{"formula": "Se", "sg": "P3₁21", "xc": "DFT (PBE)", "remark": "doubtful: it relaxed to a cell whose proportions differ from the given one's by over 8%", "hole mass (harmonic mean over directions) [m_e]": 0.464, "shear modulus (Hill average) [GPa]": 6.40, "Young's modulus (Hill average) [GPa]": 15.68, "elastic constant C11 [GPa]": 7.60, "elastic constant C12 [GPa]": 2.52, "lab value": "hole mass 1.4 m_e (trigonal, density-of-states), shear modulus 6.46 GPa (gray), Young's modulus 23.4 GPa (trigonal, isotropic value calculated from elastic data), C11 19.8 GPa (single crystal), C12 7.3 GPa (trigonal, single crystal, 298 K)"}
{"formula": "Al₂AsSb", "sg": "R3m", "case": "+2% [11-20] uniaxial strain", "xc": "PBE0", "calculated smallest direct gap [eV]": 1.584}
{"formula": "TaSSe", "sg": "P6₃mc", "case": "fixed ReSSe cell", "xc": "PBE+D3(BJ)", "density of states within about 0.2 eV of the Fermi level [states/eV per atom]": 1.065}
{"formula": "A15 V3Si", "sg": "Pm-3n", "case": "+2% biaxial strain in the (001) plane", "xc": "DFT (PBEsol)", "density of states within about 0.2 eV of the Fermi level [states/eV per atom]": 1.326, "energy relative to the unstrained cell [meV/atom]": 6.687, "mean in-plane stress, positive in tension [GPa]": 5.701}